Computed values

Within PW91, Sr$_2$MnFeO$_6$ (strontium manganese iron oxide) (P4/mmm, tetragonal) is found to have a D(E) averaged from about 0.2 eV below to about 0.2 eV above E$_F$ of 0.213 states/eV per atom, a degree of spin polarisation around E$_F$ of 46.47 % and a highest spin magnetic moment among all atomic sites of 3.076 Bohr magnetons.
In the lab, TiNi3 (P63/mmc) shows a formation enthalpy of -140.3 kJ/mol. L12 TiNi$_3$ (Pm$\bar{3}$m, cubic) was studied in SevenNet-0 (machine-learned potential), where its E$_{form}$ equals -0.5 eV atom⁻¹.
Within PBE, a sheet of SnS (remark: doubtful: the k-points may have missed a band edge, or a crossing of bands) is found to have a CBM depth below vacuum of 3.2 eV.
SiGe (Imm2) (+1% biaxial strain in the (010) plane) was studied in PET-OMAD-S (machine-learned potential), where its mean atomic volume equals 22 A^3/atom.
GeSi$_5$N$_8$ (I$\bar{4}$, tetragonal) (+2.25% biaxial (100) strain at constant perpendicular cell length) was studied in GFN1-xTB (tight binding), where its strain energy equals 14.33 meV/atom and its mean in-plane stress (negative in compression) equals 9.139 GPa.
GeCSi$_6$ (Cm, monoclinic) (-3.6% biaxial (100) strain at constant perpendicular cell length) was studied in PET-MAD-S 1.6 (machine-learned potential), where its strain energy equals 35.94 meV/atom and its mean in-plane stress (negative in compression) equals -9.413 GPa.
CuGaW$_2$O$_8$ (copper gallium tungsten oxide) (P2, monoclinic) (under uniaxial strain of -3.6% in the [001] direction) was studied in r2SCAN, where its applied uniaxial stress (σ > 0 for tension) equals -8.363 GPa.
1T-platinum ditelluride (constrained to the VTe$_2$ lattice) was studied in LDA (remark: doubtful), where its Fermi velocity averaged over the Fermi surface equals 6.102 10⁵ m/s.
ReSSe (P6$_3$mc, hexagonal) was studied in r²SCAN+rVV10 (remark: doubtful: it relaxed to a cell whose proportions differ from the given one's by over 8%), where its D(E) averaged from about 0.2 eV below to about 0.2 eV above E$_F$ equals 0.932 states/eV per atom.
In the lab, unstrained SrF2 (Fm-3m) shows a volume of 16.26 Å³/atom (diffraction). Within PBEsol, fluorite-type strontium difluoride (-1.6% isotropic strain within the (110) plane) is found to have a mean atomic volume of 16 A^3/atom.
HgSnSiO (R3m, rhombohedral) was studied in PBE, where its lowest optical-branch frequency at the BZ center (negative for an imaginary mode) equals -47.49 cm⁻¹.
Na$_2$LaYO$_4$ (sodium lanthanum yttrium oxide) (C2/m, monoclinic) (under uniaxial strain of -2% in the [100] direction) was studied in r2SCAN, where its mean atomic volume equals 15 A^3/atom.
HfMoN$_2$ (hafnium molybdenum nitride) (P4/mmm, tetragonal) (constrained to the HfZrN$_2$ lattice) was studied in r2SCAN, where its mean nearest-neighbor separation equals 2.274 Å and its average distance from the Mo site to its 6 nearest neighbors equals 2.275 Å.
Within PBE+D3(BJ), β-titanium(III) bromide (+3.6% biaxial (0001) strain at constant perpendicular cell length) is found to have a highest spin magnetic moment among all atomic sites of 0.212 Bohr magnetons, a strain energy of 4.806 meV/atom and a mean in-plane stress (negative in compression) of 0.758 GPa.
PbRe$_2$O$_6$ (lead rhenium oxide) (R$\bar{3}$m, rhombohedral) (+2.4% [0001] uniaxial strain, lateral dimensions fixed) was studied in r2SCAN (remark: doubtful), where its D(E) averaged from about 0.4 eV below to about 0.4 eV above E$_F$ equals 0.387 states/eV per atom.
Within PBEsol, a two-dimensional crystal of ScVTe$_{10}$ (scandium vanadium telluride) is found to have a D(E) averaged from about 0.2 eV below to about 0.2 eV above E$_F$ of 0.390 states/eV per atom, a degree of spin polarisation around E$_F$ of 36.63 % and a highest spin magnetic moment among all atomic sites of 1.070 Bohr magnetons.
MgMn$_2$Se$_3$ (magnesium manganese selenide) (Cmcm, orthorhombic) (-1.5% isotropic strain within the (001) plane) was studied in PBE, where its longest Se bond length in the first coordination shell equals 2.736 Å and its strain perpendicular to the (001) plane equals 0.945 %.
Within PBE, LuNbSi$_2$ (lutetium niobium silicide) (Pmc2$_1$, orthorhombic) is found to have a D(E) averaged from about 0.2 eV below to about 0.2 eV above E$_F$ of 0.265 states/eV per atom.
CaTl$_2$Si$_2$ (calcium thallium silicide) (P4mm, tetragonal) (+1% isotropic strain within the (110) plane) was studied in PBEsol, where its strain perpendicular to the (110) plane equals -0.593 %.
As measured, unstrained Ba2YInSe5 (Cmc21) has a band gap of 2.31 eV (powder, diffuse reflectance). Within GLLB-SC, Ba$_2$YInSe$_5$ (barium yttrium indium selenide) (Cmc2$_1$, orthorhombic) (-1% isotropic strain within the (001) plane) is found to have a calculated direct band gap of 2.425 eV.
BaCu$_2$O$_2$ (barium copper oxide) (I4$_1$/amd, tetragonal) (-4.5% biaxial (100) strain at constant perpendicular cell length) was studied in CHGNet 0.3.0 (machine-learned potential), where its strain energy equals 43.73 meV/atom and its mean in-plane stress (negative in compression) equals -10.99 GPa.
MoWO$_6$ (molybdenum tungsten oxide) (P4/mmm, tetragonal) (+1% isotropic strain within the (001) plane) was studied in HSE06@PBE, where its calculated electronic band gap equals 1.7 eV.
Within r2SCAN, ZrHf$_2$Nb$_2$N$_5$ (zirconium hafnium niobium nitride) (Imm2, orthorhombic) (remark: doubtful: it includes the strain energy of another functional's geometry) is found to have an E$_{form}$ of -1.6 eV atom⁻¹.
Sc$_4$AlGaN$_6$ (scandium aluminum gallium nitride) (C2, monoclinic) (constrained to the Sc$_4$AlInN$_6$ lattice) was studied in LDA, where its hole effective mass (harmonic mean over directions) equals 0.460 m0.
Within PBE+D3(BJ), MoWSe4 (P-6m2) is found to have a density of 8.326 g/cm³, a mean nearest-neighbor separation of 2.532 Å, a unit-cell parameter a of 3.279 Å, a c-axis length of 12.76 Å and an average distance from the W site to its 6 nearest neighbors of 2.536 Å.
TiHf$_2$NbS$_8$ (titanium hafnium niobium sulfide) (Cmm2, orthorhombic) was studied in optB88-vdW, where its mean atomic volume equals 22 A^3/atom.
Co$_2$Cu$_2$As (cobalt copper arsenide) (P2, monoclinic) was studied in PBE, where its mean atomic volume equals 13 A^3/atom.
PtNi3PbSi (P3m1) was studied in PBEsol, where its density equals 11.92 g/cm³, its mean nearest-neighbor separation equals 2.419 Å, its unit-cell parameter a equals 4.075 Å, its c-axis length equals 11.75 Å and its mean first-shell distance at the Pb site equals 2.755 Å.
Within PBEsol, GdScFe$_4$ intermetallic (F$\bar{4}$3m, cubic) (remark: not the ground state) is found to have a unit-cell parameter a of 6.987 Å, a density of 8.288 g/cm³, a mean nearest-neighbor separation of 2.607 Å, a d$_{min}$(Fe–first shell) of 2.463 Å and a longest Fe bond length in the first coordination shell of 2.478 Å.
Within PBEsol, Mg$_3$ZnS$_4$ (magnesium zinc sulfide) (C2/m, monoclinic) is found to have a lowest optical-branch frequency at the BZ center (negative for an imaginary mode) of 90.78 cm⁻¹, a ⟨ε$_∞$⟩ of 6.348 and an isotropically averaged refractive index n(λ → ∞) of 2.519.
Within SCAN, Ga$_3$Al$_3$AsP$_5$ (P1, triclinic) (remark: doubtful: it includes the strain energy of another functional's geometry) is found to have an E$_{form}$ of -0.6 eV atom⁻¹.
Within optB88-vdW, TiSn2S4Se2 (P-3m1) is found to have a calculated electronic band gap of 0.2 eV.